First-principles data

crystal & space group & theory & remark & result & measured \\
\hline
Mn5Si3-type Y5Si3 & - & revTPSS & - & volume per atom 24.3 Å³/atom & - \\
monoclinic LaVO4 & - & LAK & - & unit-cell parameter a 6.799 Å; length of lattice vector b 7.348 Å; lattice parameter c 8.480 Å; beta 125.86 ° & b = 7.281, c = 6.722 Å (monoclinic (monazite type), powder, P21/n setting, XRD reference data, on the paper's own axes) \\
Na2CdGe2S6 & Cc & vdW-DF3-opt2 & - & enthalpy of formation -0.71 eV per atom & - \\
Tl2TeI6 & P21/c & PBE0 & - & computed band-gap energy 3.00 eV & optical gap 1.47 eV (optical) \\
CdP4 & P21/c & LAK & - & computed E_g^dir 1.28 eV & band gap 1.0 eV (monoclinic) \\
Heusler Pd2HfGa & - & BEEF-vdW & - & magnetic moment per atom 0.00 μ_B/atom & - \\
UB4 & P4/mbm & revPBE+D3 & - & enthalpy of formation -0.53 eV per atom & formation enthalpy -245.7 kJ/mol (298 K) \\
MnP-type NiSi & Pnma & PBEsol & - & enthalpy of formation -0.59 eV per atom & formation enthalpy -86.3 kJ/mol, or -0.447 eV/atom \\
BaZnOS & Cmcm & BEEF-vdW & - & volume per atom 20.3 Å³/atom & volume 19.47 Å³/atom (240 K, diffraction) \\
Mo5Ge3 & P63/mcm & MS2 & - & unit-cell parameter a 7.374 Å; lattice parameter c 5.094 Å & - \\
ZrIr & Pm-3m & vdW-DF3-opt2 & - & magnetic moment per atom 0.00 μ_B/atom & - \\
kyawthuite (BiSbO4) & C2/c & rev-vdW-DF2 & without LO-TO splitting & maximum zone-center phonon frequency (no LO-TO splitting) 714 cm-1 & highest zone-centre phonon 783 cm⁻¹ (powder, Raman) \\